First-principles data

At the r2SCAN+rVV10 level, MgZnSe$_2$ (space group #115) shows a total magnetic moment per atom of 0.0 μ_B/atom.
At the r²SCAN level, CeHf$_7$O$_{16}$ (space group #1) shows a bulk modulus K of 212 GPa.
At the r²SCAN level, the (100) surface of Ba2ScOsO6 (space group Fm-3m) shows a γ$_{surf}$ of 1.4 J/m^2.
At the HSE06 level, CsSc(SeO$_4$)$_2$ (space group #147) shows a theoretical minimum direct energy gap of 6.39 eV.
At the r2SCAN+rVV10 level, β-manganese monosulfide (space group #216) shows a formation energy from the elements of -1.1 eV/atom. In the lab, it shows a formation enthalpy of -47.6 kcal/mol, or -1.03 eV/atom (β, sphalerite, 298 K).
At the r²SCAN level, zincblende cadmium selenide (space group #216) shows a cell volume per atom of 29 Å^3/atom. As measured, CdSe (P63mc) has a volume of 28.05 Å³/atom (diffraction).
At the r²SCAN level, KBaP(111) surface (space group #216) (remark: may be polar) shows a γ$_{surf}$ of 0.4 J/m^2.
At the r²SCAN level, boron carbide (space group #8) shows a mass per unit volume of 2.54 g/cm^3, an energy above the convex hull of competing phases of -42 meV/atom and a cohesive energy per atom of 6.60 eV/atom. In experiments on B12C3 (boron carbide type, R-3m), the density is 2.52 g/cm³. In experiments on B4C (R-3m), the cohesive energy is 3020 kJ/mol.
According to r²SCAN, Pt5Cu4 (space group P-3m1) has a total magnetic moment per atom of 0.0 μ_B/atom.
According to G0W0 from r2SCAN, before the exciton, CaBeAsF (space group #129) has a theoretical fundamental gap from G0W0 without electron–hole interaction of 2.44 eV.
According to PBEsol+DMFT at 600 K, paramagnetic, NaBaNb$_2$O$_6$ (space group #123) has an effective mass enhancement from dynamical mean-field theory of 1.15, a coefficient of the T-linear electronic heat capacity per formula unit in DMFT of 6.2 mJ/(mol K²), a maximum DMFT instantaneous local moment √⟨m_z²⟩ of 1.42 Bohr magnetons, a largest screened local moment along one axis from paramagnetic DMFT of 0.11 Bohr magnetons and a DMFT gap in the paramagnetic phase of 0.0 eV.
According to HSE06, Mg$_6$VO$_8$ (space group #225) has a largest atomic magnetic moment of 0.78 Bohr magnetons, a saturation magnetization of 0.00 T and an energy advantage of parallel spin alignment over the best alternative arrangement of -1 meV per magnetic atom.